According to r²SCAN, theta-Al2O3 has a volume per atom of 9.4 Å^3/atom. In the lab, Al2O3 (C2/m) shows a volume of 9.37 Å³/atom (diffraction).

At the r2SCAN+D4 level, the (10-2) surface of TaMoS4 (tantalum molybdenum sulfide) (space group Pm) shows a surface energy per unit area of 0.77 J/m².

At the HSEsol level, Be2Sn2AsP3 (space group C2) shows an enthalpy of formation of -0.28 eV/atom.

At the r²SCAN level, HgTi3N2 (mercury titanium nitride) (space group P63/mmc) shows a mass per unit volume of 8.17 g/cm^3, a signed distance to the hull of all other phases (positive above) of 17 meV atom⁻¹, an E_coh per atom of 5.42 eV/atom and a density of states at the Fermi energy of 0.26 per eV per atom.

At the r²SCAN level, As_{i} in LaMg6Ga2 intermetallic (space group P4/mmm) shows an interstitial arsenic binding energy of 0.27 eV, a change in cell volume induced by one extra arsenic atom of 31.7 Å³ and an As-induced change in net cell magnetic moment (one atom added) of 0.00 μB.

At the r²SCAN level, a dilute Nb solute in Fe2Ir3 intermetallic (space group R-3m) shows a Nb solution enthalpy of -1.19 eV, an E_sol(Nb) at the solubility limit of 1.44 eV and a misfit volume of Nb of 4.0 Å³.

At the the study of a defect (r2SCAN, against HSE06's band edges, with one trapped carrier's self-interaction removed) level, K on Cd's site in MgCdSi2As4 (space group I-4) shows an E_f(defect) at EF = (EV + EC)/2 for the most favorable chemical potentials of 2.11 eV and a ΔHf of the defect at EF = E_VBM + Eg/2 on its energetically preferred site, in its most favorable growth limit of 2.11 eV.

According to r²SCAN, the (101) surface of AuZnAl intermetallic (space group Fddd) has a surface energy per unit area of 0.93 J/m².

At the r²SCAN level, InAlO3 (indium aluminum oxide) (space group R-3) shows a calculated band gap of 3.34 eV.

At the r2SCAN+rVV10 level, NiGeSb (space group Pbca) shows a modulus of elasticity in shear of 70 GPa and an E-modulus of 173 GPa.

At the r2SCAN+rVV10 level, the (01-120) surface of ordered Cd0.8Zn0.2Te (space group R3m) shows an electron affinity (semilocal DFT) of 4.28 eV and an ionisation potential from a semi-local functional of 5.43 eV.

At the r²SCAN level, Ba3Nb4O13 (barium niobium oxide) (space group C2/c) shows a particle elongation (Gibbs–Wulff construction) of 1.17, an equilibrium morphology flatness of 1.14, a surface energy weighted by Wulff facet area fractions of 0.36 J/m² and a nanoparticle formation energy (size 5 nm) of -2.945 eV/atom.

According to r²SCAN, LiMg6ScO8 (lithium magnesium scandium oxide) (space group Fm-3m) (elements: metals) has a formation energy E_f of the most favorable swap defect between two different elements of -0.09 eV.

According to r²SCAN, the (111) surface of G-phase Sc6Co16Si7 has a surface energy per unit area of 2.01 J/m².

At the r2SCAN+U level, BaV4O8 (space group C2/m) shows a calculated band gap of 0.45 eV.

At the r²SCAN level, Sc4SiTe3 (space group P2/c) shows a mass per unit volume of 5.02 g/cm^3, a signed distance to the hull of all other phases (positive above) of 4 meV atom⁻¹, an E_coh per atom of 4.68 eV/atom and a density of states at the Fermi energy of 0.46 per eV per atom.